DFT results

Within a learned potential, Reuss's bound at 300 K, on a structure that the potential relaxed and DFT didn't, GeO2 (germania) (space group P21/c, monoclinic) is found to have a Reuss bulk modulus at 300 K by a learned potential of 261.5 GPa. When GeO2 (rutile structure, P42/mnm) is measured, the bulk modulus is 257.6 GPa (298 K, adiabatic). Within r²SCAN+rVV10, PtSe2 (platinum diselenide) (space group R-3m, rhombohedral) is found to have a net magnetic moment of 0.0 μB per atom. (C2H5ON)(As4O6) (space group P-1) was studied in r²SCAN+D4, where its volume equals 14 Å³ per atom. Within HSE06, B2As (space group Fddd) is found to have a computed least direct gap of 2.39 eV. Within r2SCAN, Fe3Ir4Ga (space group P4/mmm) is found to have a net magnetic moment of 0.6 μB per atom. WAsO4 (space group P1, triclinic) was studied in r²SCAN+rVV10, where its formation energy equals -1.9 eV per atom. RbNiO2 (space group I-42d, tetragonal) was studied in r²SCAN+U, where its formation energy equals -1.2 eV per atom. Within r2SCAN, Zn4MoN4 (space group P1, triclinic) is found to have a density of 6.03 g/cm³, an energy above competing phases of 48 meV/atom, a cohesive energy of 3.68 eV/atom and a states at Fermi level of 0.02 per eV per atom. LiLa2YHfTiO9 (space group P-1, triclinic) was studied in HSE06, where its computed least direct gap equals 5.21 eV and its computed band gap with spin-orbit coupling equals 5.21 eV. Within r2SCAN, VCrAl(01-12) (space group P-3m1, trigonal) is found to have a work function of 4.5 eV. Within a test of r²SCAN+U's magnetic order (no splitting calculated), BaCeCl5 (space group C2/c) (remark: not an altermagnet) is found to have a mean altermagnetic splitting in HSE06 of 0.000 eV. Mg4Ni2GeO8 (space group I4/mmm, tetragonal) was studied in r²SCAN+U, where its largest altermagnetic splitting equals 0.58 eV, its mean altermagnetic splitting equals 0.065 eV and its lead of the best altermagnetic order over the best other equals 29.1 meV per magnetic atom. Within r2SCAN, AlNbO3 (space group R-3, rhombohedral) is found to have a volume of 12 Å³ per atom. K2Cu4Co2S5 (space group I4/mmm, tetragonal) was studied in PBEsol, where its shear modulus equals 30 GPa and its Young's modulus equals 76 GPa. LuNbO3 (space group Ibca, orthorhombic) was studied in a learned potential, on a structure that the potential relaxed and DFT didn't, where its volume by a learned potential, on a structure that it relaxed and DFT didn't equals 13.06 Å³ per atom, its formation energy by a learned potential, on a structure that it relaxed and DFT didn't equals -2.990 eV per atom and its energy above rivals by a learned potential, on a structure that it relaxed and DFT didn't equals 330 meV per atom. SrZnSb3 (space group C2/m, monoclinic) was studied in r2SCAN, where its density equals 5.75 g/cm³, its energy above competing phases equals 144 meV/atom, its cohesive energy equals 2.59 eV/atom and its states at Fermi level equals 0.34 per eV per atom. Cr2GaN (space group P63/mmc, hexagonal) (double counting: fixed, bands: r2scan, kelvin: 600) was studied in r²SCAN+DMFT at 600 K with a fixed double counting, where its magnetic ions' share of the states at the poorer edge of the gap by DMFT, taken as 0 if there is no gap or a wide band sets it equals 0.00 %. Si3O4 (space group P2, monoclinic) was studied in r2SCAN, where its net magnetic moment equals 0.0 μB per atom. BaHfWO6 (space group P-1) was studied in r2SCAN, where its computed least direct gap equals 4.15 eV. Within r²SCAN+rVV10, ZrSnSiO6 (space group Pna21) is found to have a density of 5.09 g/cm³, an energy above competing phases of 245 meV/atom and a cohesive energy of 6.21 eV/atom. Ti8Fe16AlSi7(210) (space group Fm-3m, cubic) (without spin polarization) was studied in r2SCAN, where its surface energy equals 3.3 J/m². SrO2 (strontium peroxide) (space group R-3, rhombohedral) was studied in r2SCAN, where its volume equals 21 Å³ per atom. Experimentally, SrO2 (I4/mmm) has a volume of 13.76 Å³/atom (diffraction). CrZn3P4 (space group I-42m) was studied in r²SCAN+rVV10, where its computed band gap equals 0.0 eV. ZnTa2N4 (space group I-42d, tetragonal) (compare: mixture) was studied in BEEF-vdW against the same mixture relaxed again, where its energy in BEEF-vdW above the mixture of its competing phases equals 23 meV per atom.